Simulation summary

DFT-PBEsol predicts that tetragonal Ag2Cd in I4/mmm, no. 139 (+1.5% (001) biaxial strain, out-of-plane dimension fixed) (remark: without LO-TO splitting) has a top optical phonon of 128 cm⁻¹.
vdW-DF predicts that cubic perovskite lead metastannate in Pm-3m, no. 221 (remark: doubtful: the gap is so narrow that the bands may be crossed or inverted) has a computed band gap of 0.1 eV. As measured, PbSnO3 (Fd-3m) has a band gap of 2.8 eV (powder, UV-vis diffuse reflectance).